Simulation summary

At the HSE06 level, triclinic Mg2Sb2O7 (space group P-1, triclinic) shows a calculated bandgap of 3.19 eV.
According to r²SCAN, cubic NiCo4 (space group P2_13, cubic) has a calculated bandgap of 0.00 eV.
According to HSE06 with spin-orbit coupling, KZnP (space group P63/mmc) has a calculated bandgap of 1.75 eV.
At the HSE06 level, Bi2O3 (space group Pnma) shows a calculated bandgap of 2.91 eV. Experimentally, Bi2O3 (phase not stated) has a band gap of 2.8 eV (300 K, direct).
According to r2SCAN+U, monoclinic MnLaBaF7 (space group P2_1/c, monoclinic) has a calculated bandgap of 4.65 eV.
At the HSE06 level, NiTiC12F6 (space group P-3) shows a calculated bandgap of 0.00 eV.
At the r2SCAN+rVV10 level, Si2O3NH (space group P21) shows a calculated bandgap of 5.42 eV.
According to HSE06, tetragonal niobium oxide phosphate (NbO(PO4)) (space group P4_12_12, tetragonal) has a calculated bandgap of 4.17 eV.
According to HSE06, tetragonal Fe2GeO5 (space group I4_1/amd, tetragonal) has a calculated bandgap of 2.61 eV.
According to HSE06, trigonal ZrGaSc2BeN5 (space group P3m1, trigonal) has a calculated bandgap of 1.88 eV.
According to r2SCANh, orthorhombic Li2B3O4N (space group Cmc2_1, orthorhombic) has a calculated bandgap of 8.00 eV.
At the DD-r2SCANH with spin-orbit coupling level, triclinic tellurium(VI) oxide (TeO3) (space group P-1, triclinic) shows a calculated bandgap of 3.64 eV. Measurements on TeO3 (VF3-type rhombohedral (phase I, beta-TeO3), R-3c) find a band gap of 3.25 eV (powder).
At the r2SCAN+rVV10 level, monoclinic Pd2NbYSe5 (space group P2_1/c, monoclinic) shows a calculated bandgap of 0.00 eV.
At the HSE06 level, orthorhombic MoNb2Ba2KO9 (space group Cmcm, orthorhombic) shows a calculated bandgap of 1.29 eV.
At the r²SCAN level, cubic Co4Fe4MnTi3Si4 (space group Fm-3m, cubic) shows a calculated bandgap of 0.00 eV.
At the HSE06 level, monoclinic Th3ScP2O3N (space group P2_1/m, monoclinic) shows a calculated bandgap of 1.18 eV.